We ran r2SCAN+rVV10 on ZnLaCsTe$_{3}$ (Cmcm, no. 63) and found that its bulk modulus is 20 GPa.

We ran DFT (r2SCAN) on ordered Na$_{0.2}$Li$_{0.8}$H (R-3m, no. 166) and found that its bulk modulus is 33 GPa.

We ran DFT (r2SCAN) on PtRu$_{3}$Mo$_{6}$N$_{2}$ (R32, no. 155) and found that its bulk modulus is 317 GPa.

We ran DFT (r2SCAN) on B1 sodium fluoride and found that its bulk modulus is 54 GPa. In experiments on it, the bulk modulus is 48.5 GPa (single crystal, 300 K, from measured single-crystal elastic constants).

We ran r2SCAN+rVV10 on PdKAs$_{2}$ (P2/m, no. 10) and found that its bulk modulus is 39 GPa.

When Bi2NiSm5 (Pbam, #55) is calculated with DFT (r2SCAN), the bulk modulus is 56 GPa.

When Re$_{4}$WNbTa$_{4}$ (I4/mmm, no. 139) is calculated with DFT (r2SCAN), the bulk modulus is 285 GPa.

When LiZnGeVN4 (I-4) is calculated with r2SCAN+rVV10, the bulk modulus is 149 GPa.

We ran DFT (r2SCAN) on MgPt2O4(OH)2 (P63/m) and found that its bulk modulus is 43 GPa.

When AlTiGe (Cmcm, no. 63) is calculated with DFT (r2SCAN), the bulk modulus is 118 GPa.

We ran DFT (r2SCAN) on titanium(IV) nitride (Ti$_{3}$N$_{4}$) (Pm-3m, no. 221) and found that its bulk modulus is 269 GPa. As measured, Ti3N4 (I-43d) has a bulk modulus of 290 GPa (X-ray P-V equation of state in a diamond anvil cell).

When ZrScCuBa$_{3}$O$_{7}$ (P4/nmm, no. 129) is calculated with DFT (r2SCAN), the bulk modulus is 114 GPa.

When BeCo2Al6O12 (P-3m1) is calculated with r2SCAN+U, the bulk modulus is 216 GPa.

We ran DFT (r2SCAN) on Cs6MgGe8 (Pa-3) and found that its bulk modulus is 13 GPa.

We ran DFT (r2SCAN) on SnOs$_{2}$Zr$_{3}$YBaS (P4/nmm, no. 129) and found that its bulk modulus is 88 GPa.

When IrW (Pmma, no. 51) is calculated with DFT (r2SCAN), the bulk modulus is 361 GPa.